[Tersoff (force field)] SiGe [P3m1] (remark: without LO-TO splitting): maximum zone-center phonon frequency (no LO-TO splitting) = 504 cm⁻¹; vs measured: Si0.5Ge0.5 (diamond-type random alloy, Fd-3m): highest zone-centre phonon = 490 cm⁻¹ (film, 300 K, Raman scattering)
[PET-OMAD-S (machine-learned potential)] Zn3PAs [Cmme], at 16 GPa: volume per atom = 16.2 Å3/atom
[r2SCAN+rVV10] Fe2Ta4S5Se5 [Cm], spin-polarized, FM: net magnetic moment μ = 0.20 μ_B/atom
[PET-OMAD-S (machine-learned potential)] K4PBr [R-3m]: G_VRH = 6.83 GPa, E_Hill = 16.82 GPa, C11 = 22.54 GPa, C12 = 7.78 GPa, C13 = 5.47 GPa, C33 = 14.50 GPa
[DFT-PBEsol] orthorhombic-I hafnium oxide [Pbca], +1.6% biaxial strain parallel to (100) (remark: doubtful): strain energy = 5.458 meV/atom
[DFT-r2SCAN] ScAlN2 [P4/mmm]: calculated E_gap = 1.16 eV
[DFT-PBEsol] Nb2CN [P4/mmm], -0.5% biaxial strain parallel to (001): volume per atom = 10.6 Å3/atom
[MACE-MPA-0 (machine-learned potential)] AuCuZn2Si2 [F222]: formation energy = 0.10 eV atom⁻¹
[GW (G0W0@PBEsol)] ZrTiO4 (zirconium titanate) [Cmmm], -0.8% biaxial strain parallel to (100): calculated direct gap E_g,dir = 3.792 eV; vs measured: unstrained ZrTiO4 (alloy, Pbcn): band gap = 3.65 eV (diffuse reflectance at room temperature)
[WC] Ga2NP [P3m1]: density of states N(E) averaged over approximately E_F ± 0.2 eV = 0.084 states/eV per atom
[LAK] TaO2 (tantalum dioxide) [Fm-3m], pressure: 6 GPa: density of states N(E) averaged over approximately E_F ± 0.2 eV = 1.457 states/eV per atom, average electron speed at the Fermi level = 1.710 10⁵ m/s
[DFT-PBE] In3Cu5O4 [C2]: volume per atom = 17.7 Å3/atom
[DFT-r2SCAN] TaNb2W4Al [P4/mmm]: lattice parameter a = 4.573 Å, c-axis length = 6.353 Å, theoretical density = 14.12 g/cm3, mean nearest-neighbour (NN) spacing = 2.775 Å
[GFN1-xTB (tight binding)] Sn2Ge3Si3 [Cm], uniaxial strain ∥ [100]: -1%: strain energy = 0.794 meV/atom, σ_uniaxial (tensile > 0) = -1.030 GPa
[DFT-PBE] MnNi3 [Pmmm] (remark: doubtful): theoretical density = 8.361 g/cm3
[DFT-PBE] LaSiGeTaO8 [I-4m2], -0.75% biaxial strain parallel to (100) (remark: doubtful): electron effective mass = 2.27 mₑ
[SevenNet-l3i5 (machine-learned potential)] LiAg3 [I4/mmm]: volume per atom = 17.3 Å3/atom
[PBE+D3(BJ)] Mo2SSe2Te [P3m1], -1.5% biaxial strain parallel to (0001): orientationally averaged effective hole mass (harmonic average) = 1.198 mₑ, strain energy = 6.627 meV/atom, mean biaxial stress (tension positive) = -3.462 GPa
[DFT-PBEsol] K3RbNa4Se4 [P-43m] (remark: without LO-TO splitting): maximum zone-center phonon frequency (no LO-TO splitting) = 177 cm⁻¹
[DFT-PBEsol] InCuO [Aem2], uniaxial strain ∥ [100]: -1.5%: density of states N(E) averaged over approximately E_F ± 0.4 eV = 0.185 states/eV per atom, strain energy = 0.125 meV/atom
[PET-OMat-S (machine-learned potential)] rock-salt zinc telluride [Fm-3m] (remark: without LO-TO splitting): maximum zone-center phonon frequency (no LO-TO splitting) = 42 cm⁻¹; vs measured: ZnTe (zinc blende, F-43m): highest zone-centre phonon = 177 cm⁻¹ (single crystal, 300 K, off-resonance Raman)
[WC] SnMoTe4 [P2/m] (remark: doubtful: it includes the strain energy of another functional's geometry): formation energy = -0.06 eV atom⁻¹
[DFT (LDA)] ScInAl2As4 [P3m1], -1.5% biaxial strain parallel to (0001): volume per atom = 24.4 Å3/atom
[DFT (LDA)] rock-salt scandium nitride [Fm-3m], -3% biaxial strain parallel to (001): volume per atom = 10.4 Å3/atom; vs measured: unstrained ScN (Fm-3m): volume = 10.94 Å³/atom (diffraction)
[GFN1-xTB (tight binding)] RuCo2NiSi8 [Cm]: volume per atom = 14.7 Å3/atom
[DFT (LDA)] SnBi4Te7 [P-3m1]: calculated E_gap = 0.26 eV
[PBE0] CaTiO3 (calcium titanate) [P4mm]: calculated direct gap E_g,dir = 5.142 eV; vs measured: CaTiO3 (orthorhombic perovskite, Pnma): smallest direct gap = 3.5 eV (Gamma-Gamma, approximate)
[MACE-MPA-0 (machine-learned potential)] CdHgSe2 [P3m1]: bulk modulus = 39 GPa
[rev-vdW-DF2] Sn2FeNbO6 [Pmm2], uniaxial strain ∥ [010]: +0.8%: longest Sn bond length in the first coordination shell = 2.666 Å, mean transverse strain ε_trans = -0.357 %
[DFT-PBEsol] CrCoF2Cl2 [Cmmm]: volume per atom = 14.7 Å3/atom
[DFT-HSE06] AuCl (gold(I) chloride), two-dimensional crystal, ε_biax = -0.5% in plane: calculated direct gap E_g,dir = 3.423 eV
[DFT-PBE] BaPbZr2O6 [P4/mmm]: formation energy = -2.83 eV atom⁻¹